Calculations on alpha-NaN3 (pressurized to 6 GPa) with GLLB-SC yield a hole effective mass (harmonic mean over directions) of 2.683 m_0.
With SCAN, we obtain for Al2 Ir1 (space group P4/mmm, no. 123) (remark: doubtful) an average v_F of 8.975 10⁵ m/s.
Calculations on O6 Sc2 Sr1 Ti1 (space group R32, no. 155) with DFT (LDA) yield a calculated energy band gap of 2.17 eV.
Calculations on Ge2 In1 Te5 Y1 (space group P3m1, no. 156) with rev-vdW-DF2 yield a ΔE_f of -0.49 eV atom⁻¹.
Calculations on gamma′-Cu3Al (-1% equibiaxial strain in (001)) with DFT-r2SCAN yield a first-shell Al bond distance (max.) of 2.597 Å and an out-of-plane strain normal to (001) of 0.882 %.
With MACE-MPA-0 (machine-learned potential), we obtain for Ba3 Hf1 O9 Ti2 (space group Cmm2, no. 35) a ΔE_f of -3.33 eV atom⁻¹.
Calculations on Mg3 S5 Se1 Zn3 (space group P3m1, no. 156) (-1.5% [11-20] uniaxial strain) with LAK yield an electron band mass of 0.26 m_0.
With PBE+D3(BJ), we obtain for S4 Se4 Ta1 W3 (space group P3m1, no. 156) a unit cell dimension a of 3.253 Å, a cell parameter along the c axis of 24.80 Å, a theoretical density of 8.597 g/cm³, an average nearest-neighbor distance of 2.475 Å, a shortest bond length from Ta to its first coordination sphere of 2.455 Å and a first-shell Ta bond distance (max.) of 2.456 Å.
With DFT-r2SCAN, we obtain for TlAlSb2 (space group P-4m2) a C44 of 30.36 GPa, a VRH Poisson's ratio of 0.276, a longitudinal sound velocity v_l (polycrystalline) of 3.565 km s⁻¹, a v_t (polycrystal) of 1.982 km s⁻¹ and a Debye temperature from elastic wave velocities of 204.5 K.
With rev-vdW-DF2, we obtain for Ga4 O1 (space group P-43m, no. 215) an electronic density of states near the Fermi level (within about 0.2 eV) of 0.640 states/eV per atom.
Calculations on Cd3 Se4 Zn1 (space group I-42m, no. 121) (-1.6% [110] uniaxial strain) with PBE+D3(BJ) yield an E_strain of 0.571 meV per atom and a stress along the uniaxial loading direction (positive for tension) of -0.500 GPa.
Calculations on Pd1 Pt2 Ti1 (space group P4mm, no. 99) with MACE-MPA-0 (machine-learned potential) yield a ΔE_f of -0.50 eV atom⁻¹.
With optB86b-vdW, we obtain for HgZnSiSe2S2 (space group P-4) (+3% biaxial strain in the (110) plane, other dimensions held) an electron band mass of 0.19 m_0.
With DFT-PBE, we obtain for Co1 Ga1 Nd1 (space group Pnma, no. 62) a unit cell dimension a of 7.357 Å, a unit-cell edge length b of 4.560 Å and a cell parameter along the c axis of 6.792 Å.
Calculations on Nb1 O10 Ta3 (space group Pm, no. 6) ([100]–[001] shear strain: +3%) with MACE-MPA-0+D3(BJ) (machine-learned potential) yield an E_strain of 2.912 meV per atom and a τ of 1.645 GPa.
Calculations on Hf1 Mo3 N6 Nb2 (space group P3m1, no. 156) with PET-MAD-S 1.6 (machine-learned potential) yield a Hill shear modulus of 185.0 GPa, a Young's modulus E in the Hill approximation of 459.2 GPa, a C11 of 457.4 GPa, a C12 of 170.0 GPa, a C13 of 205.4 GPa and a C33 of 617.8 GPa.
With PW91, we obtain for C1 Ge2 Pb1 Si2 (space group P3m1, no. 156) (remark: doubtful: it includes the strain energy of another functional's geometry) a ΔE_f of 0.29 eV atom⁻¹.
With DFT-PBE, we obtain for Hf1 O6 Pb2 Ti1 (space group Imm2, no. 44) a ΔE_f of -2.38 eV atom⁻¹.
Calculations on O6 Pb1 Sn1 Ti2 (space group P4mm, no. 99) (-1.5% equibiaxial strain in (110)) with DFT-PBEsol yield a volume of 12.7 Å³ per atom.
Calculations on K2LiSbI6 (space group Fm-3m) with DFT (LDA) yield a ΔE_f of -1.42 eV atom⁻¹.
With PW91, we obtain for Ge1 Si1 (space group Pm, no. 6) a hole effective mass (harmonic mean over directions) of 0.139 m_0.
Calculations on La1 Ni1 Si2 (space group Cmcm, no. 63) with DFT-PBE yield a unit cell dimension a of 4.228 Å, a unit-cell edge length b of 16.64 Å, a cell parameter along the c axis of 4.116 Å, a theoretical density of 5.819 g/cm³ and an average nearest-neighbor distance of 2.548 Å.
Calculations on Fe4N (space group Pm-3m) with DFT-PBEsol yield a volume of 10.1 Å³ per atom. In experiments on Fe4N (P-43m), the volume is 10.89 Å³/atom (diffraction).
Calculations on Hf1 O3 Pd1 (space group R-3, no. 148) (+1% [0001] uniaxial strain) with DFT-PBE yield a volume of 12.9 Å³ per atom.